Formula	Symmetry	System	Method	Result	expt.
C2H9N11O8	C2/c, #15	at p = 2 GPa	r²SCAN+D3(BJ)	length of lattice vector a 11.32 angstrom; b-axis length 8.043 angstrom; cell parameter along the c axis 12.11 angstrom; D_calc 2.082 g/cm^3; average nearest-neighbor distance 1.141 angstrom; shortest C–X distance (X in the first shell) 1.309 angstrom	C2H9N11O8 (C2/c): a = 11.682, b = 8.145, c = 13.002 Å (single crystal, 85 K, single-crystal X-ray diffraction, on the paper's own axes)
Cu2DySi2	I4/mmm, #139	uniaxial strain ∥ [001]: +1%	DFT (PBEsol)	length of lattice vector a 3.913 angstrom; cell parameter along the c axis 10.03 angstrom; D_calc 7.476 g/cm^3; average nearest-neighbor distance 2.488 angstrom; shortest Cu–X distance (X in the first shell) 2.368 angstrom; longest center-to-vertex distance in the Cu coordination polyhedron 2.368 angstrom	unstrained Cu2DySi2 (ThCr2Si2 type, I4/mmm): a = 3.965, c = 9.962 Å (powder, 300 K, X-ray diffraction)